Compound & Space group & Case & Theory & Remark & Result & experiment \\
\hline
VY$_2$AsO$_8$ & I$\bar{4}$m2 & - & DFT-PBEsol & - & m$_e$* 2.13 m_e & - \\
Sc3InO6 & R-3 & - & TM & - & formation energy -3.1 eV per atom & - \\
InAuNiPd & Pmmm & - & DFT-HSE06 & - & formation energy -0.3 eV per atom & - \\
CdAgNaGeSe$_4$ & I$\bar{4}$ & +0.5% uniaxial strain along [100] & GW (G0W0@HSE06) & - & theoretical energy gap 2.2 eV & - \\
Re$_3$C & P$\bar{6}$m2 & - & DFT-r2SCAN & - & V/N 12 Å3/atom & - \\
HgPbSe$_2$ & R3m & - & TPSS & doubtful: it includes the strain energy of another functional's geometry & formation energy -0.2 eV per atom & - \\
Zr2Ru3PtSi3 & Amm2 & - & DFT-r2SCAN & - & theoretical energy gap 0.0 eV & - \\
MnPt5 & Cmmm & - & DFT-r2SCAN & - & formation energy -0.4 eV per atom & - \\
Al$_3$In$_2$As$_3$P$_2$ & R3m & at 1.5 GPa & DFT-PBEsol & without LO-TO splitting & highest Γ-point phonon frequency 451 1/cm & - \\
geikielite (magnesium metatitanate) & R$\bar{3}$ & - & DFT-r2SCAN & - & formation energy -3.2 eV per atom & formation enthalpy = -1572.8 kJ/mol (geikelite, 298.15 K) \\
Cu$_2$RhMg$_3$ & P$\bar{3}$m1 & - & DFT-PBEsol & - & wavenumber of the lowest-lying optical phonon at the Brillouin zone centre (negative if imaginary) 91.59 1/cm; phonon-induced electrical resistivity parallel to the basal plane at 300 K 7.962 micro-ohm cm; c-axis ρ$_e$-ph at 300 K 7.467 micro-ohm cm; electron-phonon interaction constant lambda 0.291; electron MFP at 300 K 12.25 nm & - \\
Bi2AlGaO6 & Cm & - & DFT-HSE06 & - & V/N 13 Å3/atom & - \\
CaBa$_2$H$_6$ & Fm$\bar{3}$m & - & vdW-DF3-opt2 & - & elastic modulus C$_{44}$ 15.10 GPa; Poisson's ratio ν$_H$ in the Hill approximation 0.217; polycrystalline longitudinal sound velocity 3.816 km s⁻¹; isotropic aggregate V$_S$ 2.294 km s⁻¹; Debye temperature (elastic) 296.2 K & - \\
Cd$_2$Rh$_3$Sb & P$\bar{3}$m1 & on the lattice of Rh3Zn2Sb & DFT-r2SCAN & - & nearest-neighbor distance averaged over all atoms 2.627 angstrom; avg. NN distance at the Cd site (14 neighbors) 2.835 angstrom & - \\
SnHfO3 & P21/m & - & Hartree-Fock & - & theoretical minimum direct energy gap 7.913 eV & - \\
Ga$_4$PAs$_2$Sb & R3m & - & GFN1-xTB (tight binding) & - & wavenumber of the lowest-lying optical phonon at the Brillouin zone centre (negative if imaginary) 27.43 1/cm & - \\
SnSi$_5$ & I$\bar{4}$m2 & +1.5% uniaxial strain along [001] & WC & - & elastic strain energy 1.595 meV/atom; uniaxial stress σ (positive in tension) 1.524 GPa & - \\
Zr$_2$SiGe & Pmn2$_1$ & - & TM & - & near-Fermi-level density of states (DOS, window half-width ≈ 0.4 eV) 0.310 states/eV per atom & - \\
Al$_5$NbTi$_2$ & I4/mmm & - & DFT-r2SCAN & without LO-TO splitting & highest Γ-point phonon frequency 344 1/cm & - \\
Ca2Sn2GeP & P4mm & - & PET-MAD-S 1.6 (machine-learned potential) & - & formation energy -0.6 eV per atom & - \\
Ni$_5$Zr & Cmmm & +1.6% uniaxial strain along [010], other dimensions held & DFT-HSE06 & - & theoretical energy gap 0.0 eV & unstrained Ni5Zr (AuBe5 type, F-43m): band gap = 0 eV (a metal, no gap) \\
YGaGe2 & P4/mmm & - & DFT-r2SCAN & - & volumetric mass density 6.425 g/cm3; nearest-neighbor distance averaged over all atoms 3.018 angstrom; a 4.312 angstrom; unit-cell edge length c 4.224 angstrom; avg. NN distance at the Ge site (12 neighbors) 3.028 angstrom & - \\
Al$_8$NiNb$_2$ & P4/mmm & - & PBEsol+DMFT & - & largest lasting magnetic moment of any d shell in the paramagnetic regime 0.162 Bohr magnetons; max. instantaneous d moment 1.720 Bohr magnetons; quasiparticle mass enhancement 1.078 & - \\
lanthanum orthoantimonate & I4$_1$/a & - & DFT-HSE06 & - & V/N 14 Å3/atom & - \\
SnZn$_2$Ge$_2$O$_8$ & C2/m & - & DFT-r2SCAN & - & volumetric mass density 6.082 g/cm3; nearest-neighbor distance averaged over all atoms 1.930 angstrom; a 9.928 angstrom; unit-cell edge length b 5.726 angstrom; unit-cell edge length c 5.160 angstrom; angle β between the conventional lattice vectors a and c 103.3 deg & - \\
MgLa2InN & P4/mmm & - & AM05 & - & V/N 24 Å3/atom & - \\
Sn$_5$Ge$_4$Si$_3$ & P3m1 & - & PET-MAD-S 1.6 (machine-learned potential) & - & Hill-averaged shear modulus G$_H$ 28.34 GPa; polycrystalline Young's modulus (Hill) 72.70 GPa; elastic modulus C$_{11}$ 93.68 GPa; elastic modulus C$_{12}$ 37.07 GPa; elastic modulus C$_{13}$ 30.66 GPa; elastic modulus C$_{33}$ 118.9 GPa & - \\
Cs$_2$TeSOF$_4$ & Cm & - & DFT-r2SCAN & - & mean first-shell distance ⟨R⟩ for the Cs site 3.314 angstrom & - \\
BiAu$_2$Ca$_4$P & P2/m & - & PET-OMat-S (machine-learned potential) & - & bulk modulus K 46 GPa & - \\
rhombohedral barium titanium oxide & - & - & DFT-r2SCAN & - & wavenumber of the lowest-lying optical phonon at the Brillouin zone centre (negative if imaginary) 171.1 1/cm; Tr(κ$_L$)/3 at 300 K 7.127 W m-1 K-1; κ$_L$ perpendicular to c at 300 K 7.257 W m-1 K-1; c-axis κ$_{lat}$ at 300 K 6.865 W m-1 K-1; directionally averaged lattice thermal conductivity at 300 K without isotope scattering 7.156 W m-1 K-1 & BaTiO3 (P4mm): thermal conductivity = 4.8 W/(m K) (250 K), thermal conductivity = 5 W/(m K) (single crystal, in the basal plane, 300 K, steady state), thermal conductivity = 4 W/(m K) (along c, 300 K, steady state) \\
Cd$_3$Se$_2$Te & Imm2 & - & DFT-PBEsol & - & theoretical energy gap 0.4 eV & - \\
MnC2N2SeS & Cm & - & r²SCAN+rVV10 & not the ground state & wavenumber of the lowest-lying optical phonon at the Brillouin zone centre (negative if imaginary) 75.12 1/cm & - \\